DFT results

[M06-SX] chalcopyrite MgSiP2 (I-42d), ε_[100] = +1%, uniaxial: calculated band gap = 1.95 eV [observed: unstrained MgSiP2 (chalcopyrite, I-42d): band gap = 2.34 eV (UV-vis-NIR transmittance)]
[PET-OMat-S (machine-learned potential)] SnGe4C (I-4m2), at a pressure of 1 GPa (remark: without LO-TO splitting): maximum zone-center phonon frequency (no LO-TO splitting) = 467 1/cm
[MS1] zinc molybdenum nitride ZnMoN2 (P63mc): D(E) averaged from about 0.2 eV below to about 0.2 eV above E_F = 0.024 states/eV per atom
[HISS+SOC] Ta-Cr compound Ta4Cr3 (P6/mmm): D(E) averaged from about 0.2 eV below to about 0.2 eV above E_F = 0.556 states/eV per atom, Hill-averaged shear modulus G_H = 71.60 GPa, isotropic Young's modulus in the Voigt–Reuss–Hill (VRH) scheme = 195.5 GPa, c11 = 380.5 GPa, c12 = 246.2 GPa, c13 = 128.4 GPa
[DFT (PBEsol)] copper vanadium oxide CuV2O6 (P-1): highest spin magnetic moment among all atomic sites = 0.562 μB [observed: ordered moment = 0.72 μB (for Cu, assuming one of two possible magnetic structures, extrapolated to 0 K, by neutron diffraction, on a powder)]
[DFT (PBEsol)] Ca-Zn-In compound CaZn2In (P4/mmm), same cell size and shape as CaAu2In: lowest ω_opt(Γ) (< 0 if imaginary) = 34.88 1/cm
[ωB97X] strontium scandium zirconium oxide SrSc2ZrO6 (P-3m1): calculated E_g (direct) = 10.03 eV
[DFT-LDA] Ru-Ni-Ag compound RuNi2Ag (R-3m) (remark: doubtful: it includes the strain energy of another functional's geometry): formation energy from the elements = 0.22 eV per atom